When Ta₂NbVN₄ (No. 156) is calculated with r2SCAN meta-GGA, the density of states within about 0.4 eV of the Fermi energy is 0.248 states/eV per atom.
In experiments on CaWO4 (I41/a), the C44 is 33.5 GPa (tetragonal, single crystal, 298 K), the Poisson's ratio is 0.29, the longitudinal speed of sound is 4.697 km/s (tetragonal, 293 K, Hill average of measured adiabatic single-crystal elastic constants), the transverse speed of sound is 2.466 km/s (tetragonal, 293 K, Hill average of measured adiabatic single-crystal elastic constants) and the Debye temperature is 349.5 K (tetragonal, 293 K, from elastic constants, Hill average of measured adiabatic single-crystal elastic constants). When CaWO4 (I41/a) is calculated with PET-OMat-S (machine-learned potential), the elastic stiffness coefficient c44 is 22.18 GPa, the ν (Hill average) is 0.387, the polycrystalline longitudinal elastic wave velocity vl is 4.071 km/s, the transverse elastic wave velocity in the polycrystal is 1.748 km/s and the θD from elastic constants is 246.6 K.
In experiments on CdSnO3 (Pnma), the band gap is 3.0 eV (powder). We ran revPBE on CdSnO₃ (cadmium metastannate) (No. 12) and found that its theoretical energy gap is 0.83 eV.
We ran PET-MAD-S 1.6 (machine-learned potential) on ZrTiGe₂Si₂ (No. 22) and found that its bulk modulus K is 112 GPa.
We ran DFT (PBE) on a neutral O interstitial (Oᵢ) in KBe₂BO₃F₂ (No. 155) (supercell size: 36 atoms, reference: pure elements) and found that its E_form is 2.16 eV.
We ran DFT (PBEsol) on the (010) surface of Ga3AlN4 (Cm) (4.7 Å film) and found that its ionization potential is 5.59 eV.
When SrRuO₃ (SRO) (No. 63) is calculated with DFT (PBEsol), the density of states within about 0.4 eV of the Fermi energy is 0.615 states/eV per atom.
We ran DFT (PBEsol) on an Al-for-Zn substitution (Al_Zn) (site 1 of 2) in CuZn₂GaSe₄ (No. 160) (with 12.5% aluminum and +1% equibiaxial strain parallel to (0001) in the ordered crystal's frame) (remark: doubtful: differences from other cells or methods may come from unequal k-meshes, smearings or other settings) and found that its density of states within about 0.4 eV of the Fermi energy is 0.237 states/eV per atom.
When a W-for-Li substitution (W_Li) in LiNiZn₂ (No. 225) (25% W-doped) is calculated with DFT (PBEsol), the lattice constant a is 5.812 Å, the doped-site bond distance d_avg, averaged over the 8 nearest neighbours is 2.592 Å and the relative change in volume per atom is 1.642 %.
When the β-Pd₂As(101̄0) surface (thickness t = 5.8 Å) is calculated with PET-MAD-S 1.6 (machine-learned potential), the surface energy per unit area is 1.02 J m⁻².
When CoNi₂Cu (No. 25) is calculated with DFT (PBEsol), the average volume per atom is 10.6 Å³ per atom.
We ran DFT (PBE) on Be₃ZnS₂Te₂ (No. 160) and found that its elastic stiffness coefficient c13 is 30.46 GPa, its elastic stiffness coefficient c33 is 140.2 GPa, its elastic stiffness coefficient c44 is 36.83 GPa, its ν (Hill average) is 0.240, its polycrystalline longitudinal elastic wave velocity vl is 5.299 km/s and its transverse elastic wave velocity in the polycrystal is 3.097 km/s.
When SnGe3 (Cc) is calculated with r2SCAN meta-GGA, the density of states within about 0.4 eV of the Fermi energy is 0.178 states/eV per atom and the ΔE_mix vs. Ia3̄ Sn and Ia3̄ Ge is 17.32 meV/atom.
When the Ag₂CuAl(100) surface (No. 119) (thickness t = 3.8 Å) is calculated with DFT (PBE), the density of states within about 0.2 eV of the Fermi energy is 0.424 states/eV per atom.
We ran MACE-MPA-0 (machine-learned potential) on the (110) surface of CsSrCl₃ (cesium strontium chloride) (No. 63) (thickness t = 4.1 Å) and found that its surface energy per unit area is 0.27 J m⁻².
When the (101̄0) surface of Mg₂Sn (magnesium stannide) (No. 189) (thickness t = 9.7 Å) is calculated with DFT-LDA, the surface energy per unit area is 0.66 J m⁻².
When SrHBr (strontium hydride bromide) (No. 129) is calculated with DFT (PBE), the theoretical energy gap is 3.82 eV.
We ran r2SCAN meta-GGA on the pyrite-type silicon diphosphide(001) surface (No. 205) (thickness t = 11.4 Å) and found that its vacuum work function is 5.03 eV.
When NbWSSe₃ (No. 156) is calculated with GFN1-xTB (tight binding) (remark: doubtful: it relaxed to a cell whose proportions differ from the given one's by over 8%), the density of states within about 0.4 eV of the Fermi energy is 0.593 states/eV per atom.
We ran DFT (PBEsol) on the CoNiGeSi(010) surface (No. 31) (thickness t = 15.8 Å) and found that its density of states within about 0.2 eV of the Fermi energy is 0.561 states/eV per atom.
When the (010) surface of monoclinic KO3Cl (P21/m) (11.2 Å film) is calculated with r2SCAN+rVV10, the ionization potential is 7.02 eV.
When the Li₃Ag(0001) surface (No. 194) (thickness t = 11.6 Å) is calculated with DFT (PBEsol), the average nearest-neighbor distance ⟨dNN⟩ is 2.731 Å, the distance between the top and bottom atomic planes of the slab is 9.199 Å and the minimum nearest-neighbour distance is 2.683 Å.
We ran DFT (PBEsol) on a neutral O vacancy in rhombohedral BaTiO3 (R3m) (35-atom cell) and found that its mean outward displacement of first-shell atoms from the defect site is 0.235 Å and its largest displacement of a host atom is 0.327 Å.
We ran DFT (PBEsol) on the AlB2-type scandium diboride(101̄1) surface (thickness t = 10.7 Å) and found that its average nearest-neighbor distance ⟨dNN⟩ is 1.982 Å, its distance between the top and bottom atomic planes of the slab is 8.816 Å and its minimum nearest-neighbour distance is 1.729 Å.
We ran DFT (PBE) on a 2D sheet of WMoO₆ (No. 6) (2-layer) (remark: doubtful) and found that its ionization potential is 7.57 eV.
When the VNiSi(110) surface (No. 216) (thickness t = 7.8 Å) is calculated with DFT (PBE) (remark: doubtful: the k-points may have missed a band edge, or a crossing of bands), the E_vac − E_CBM is 4.76 eV.
When ZnS (phase not stated) is measured, the electron affinity is 3.9 eV (300 K). We ran DFT (PBE) on the 4H-zinc sulfide(101̄0) surface (thickness t = 13.3 Å) and found that its E_vac − E_CBM is 4.00 eV.
We ran HSE06@PBE on the PbCdSSe(101̄0) surface (No. 186) (thickness t = 7.1 Å) and found that its theoretical direct band gap is 2.323 eV.
We ran HSE06@PBE on a 2D sheet of As₄S₂OSe₃ (remark: doubtful) and found that its E_vac − E_CBM is 4.01 eV.
We ran r2SCAN meta-GGA on PtAgCuZn (No. 25) and found that its lattice constant a is 2.779 Å, its unit-cell parameter b is 3.835 Å, its lattice constant c is 5.424 Å, its mass per unit volume is 12.41 g cm⁻³, its average nearest-neighbor distance ⟨dNN⟩ is 2.596 Å and its minimum nearest-neighbour distance is 2.534 Å.
We ran DFT (PBE) on YScIn4Al2N8 (Fmm2) (remark: doubtful: the cell and its end members may not have kept one structure) and found that its E_mix (ref. ScIn₂AlN₄ and YIn₂AlN₄, both Pmm2) is 2.434 meV/atom.
We ran r2SCAN meta-GGA on Hf3CN2 (P2/m) and found that its lattice constant a is 5.579 Å, its unit-cell parameter b is 3.222 Å and its lattice constant c is 7.880 Å.